As measured, NiPt (P4/mmm) has a formation enthalpy of -19 kJ/mol (298 K, calorimetry). Within rSCAN, NiPt (Imm2) (remark: doubtful: it includes the strain energy of another functional's geometry) is found to have an E_f of -0.09 eV per atom.
Si5CGe4 (Imm2) (+1.5% biaxial strain in the (001) plane, other dimensions held) was studied in DFT-PBEsol, where its strain-induced change in total energy equals 5.437 meV per atom and its mean in-plane normal stress in the tension-positive convention equals 3.012 GPa.
Within DFT-PBEsol, half-Heusler IrMnSb is found to have an average DOS within approximately ±0.2 eV of the Fermi level of 0.433 states/eV per atom, a mean carrier speed at the Fermi energy of 4.287 10⁵ m/s, an electron spin polarization in an energy window around E_F of 66.36 % and a max. atomic spin moment m_s of 3.203 μ_B.
Within PBE+D3(BJ), W3MoTe8 (Pm) (+2.25% uniaxial strain along [001], other dimensions held) is found to have a mean nearest-neighbour distance of 2.747 Å, a shortest Te nearest-neighbour distance of 2.712 Å and a longest Te bond length in the first coordination shell of 2.821 Å.
SnReO5 (I4mm) (at 1.5 GPa) was studied in DFT (LDA), where its DOS at E_F equals 0.358 states/eV per atom.
Within PET-OMAD-S (machine-learned potential), NbSi6W2 (C222) (uniaxially strained by +3% along [100]) is found to have a strain-induced change in total energy of 11.27 meV per atom and a uniaxial stress σ (positive in tension) of 8.555 GPa.
As measured, CeNiSn (Pnma) has a volume of 21.77 Å³/atom (diffraction). Within DFT-r2SCAN, CeNiSn (P63/mmc) is found to have an atomic volume of 22.0 Å^3/atom.
ordered Mg0.5Cd0.5Te (P-4m2) (uniaxially strained by -1.6% along [001]) was studied in DFT-PBE, where its atomic volume equals 35.2 Å^3/atom.
GeHfN2 (R-3m) was studied in r2SCAN+rVV10, where its bulk modulus B equals 178 GPa.
Au5O6Pb2 (P-31m) was studied in DFT-PBEsol, where its average DOS within approximately ±0.4 eV of the Fermi level equals 0.298 states/eV per atom.
Within DFT-PBEsol, SnGeSi2O8 (P2/m) (+1.5% biaxial strain in the (001) plane) is found to have an orientationally averaged effective hole mass (harmonic average) of 1.346 m_e, a strain-induced change in total energy of 5.013 meV per atom and a mean in-plane normal stress in the tension-positive convention of 5.939 GPa.
Within DFT-PBEsol, AlGa2O6Sc (R3) is found to have an elastic modulus C13 of 121.5 GPa, an elastic modulus C33 of 312.8 GPa, an elastic modulus C44 of 88.94 GPa, a Poisson's ratio (Hill) of 0.302, a longitudinal wave speed c_L in a polycrystal of 8.050 km/s and a shear sound speed (polycrystalline) of 4.289 km/s.
Within SevenNet-0 (machine-learned potential), BiGaO3 (R-3c) (lattice fixed to that of InGaO3) (remark: without LO-TO splitting) is found to have a maximum zone-center phonon frequency (no LO-TO splitting) of 723 cm^-1.
γ-CMo (P-6m2) (at a pressure of 12 GPa) was studied in LDA (VWN), where its product of resistivity and electron mean free path in the ab plane equals 15.06 10⁻¹⁶ Ω m² and its product of resistivity and electron mean free path along the c direction equals 18.30 10⁻¹⁶ Ω m².
BMn3O7P (Cm) was studied in DFT-r2SCAN, where its max. atomic spin moment m_s equals 4.570 μ_B.
LiTaZr (P63/mmc) was studied in LDA+U, where its average DOS within approximately ±0.2 eV of the Fermi level equals 1.436 states/eV per atom.
Within DFT-PBEsol, PdPtSi2 (P21/m) (-1.5% [010] uniaxial strain, lateral dimensions fixed) (remark: doubtful: the k-mesh, or the interpolation on it, may be too coarse) is found to have an average DOS within approximately ±0.2 eV of the Fermi level of 0.240 states/eV per atom.
Within DFT-r2SCAN, Fe3SO6 (R3) is found to have an atomic volume of 11.9 Å^3/atom.
SeTeW (P-6m2) was studied in SevenNet-l3i5+D3(BJ) (machine-learned potential), where its elastic modulus C44 equals 8.66 GPa.
In2Ga3AlN6 (Pm) was studied in PET-OMat-S (machine-learned potential), where its E_f equals -0.41 eV per atom.
When Co2NiS4 (Fd-3m) is measured, the band gap is 0 eV (spinel, metallic, no gap). spinel Co2NiS4 was studied in optB88-vdW, where its theoretical energy band gap equals 0.00 eV.
ordered Ge0.5Si2.5N4 (R-3m) (at a pressure of 1.5 GPa) was studied in HSE06@PBE, where its theoretical E_g (direct) equals 3.658 eV.
In the lab, I4Sn (Pa-3) shows a volume of 46.07 Å³/atom (diffraction). Within PBEsol+D3(BJ), I4Sn (P2/c) is found to have an atomic volume of 36.0 Å^3/atom.
VSe2 (P-3m1) was studied in PBE+D3(BJ) (remark: not the ground state), where its atomic volume equals 18.8 Å^3/atom.
Mg2GeSiN4 (Pc) was studied in PET-OMat-S (machine-learned potential), where its bulk modulus B equals 157 GPa.
Within DFT (LDA), ordered NbAs0.25P0.75 (C2) (uniaxially strained by +3% along [010]) (remark: doubtful) is found to have an average DOS within approximately ±0.2 eV of the Fermi level of 0.152 states/eV per atom.
Within DFT (LDA), NiPtSe2 (R3m) is found to have an E_f of -0.25 eV per atom.
CoMnPdPt5 (Pmm2) was studied in PET-OMat-S (machine-learned potential) (remark: without LO-TO splitting), where its maximum zone-center phonon frequency (no LO-TO splitting) equals 206 cm^-1.
AgPt (P-6m2) was studied in DFT-PBEsol, where its mass density equals 16.08 g/cm³, its mean nearest-neighbour distance equals 2.757 Å, its unit-cell edge length a equals 2.757 Å, its lattice constant c equals 4.753 Å and its mean Pt-site bond distance (CN = 12) equals 2.809 Å.
ordered WS1.5Se0.5 (Pmn21) was studied in r2SCAN+D3(BJ), where its atomic volume equals 18.6 Å^3/atom.
As measured, Y2O3 (Ia-3) has a static permittivity of 15 (approximate value). Y2O3 (R-3c) was studied in DFT-PBE, where its static dielectric constant equals 16.8.
In experiments on unstrained Na2O (Fm-3m), the static permittivity is 15 (at 450 MHz). Na2O (Fm-3m) (uniaxially strained by +2.4% along [111]) was studied in DFT-PBE, where its static dielectric constant equals 7.8.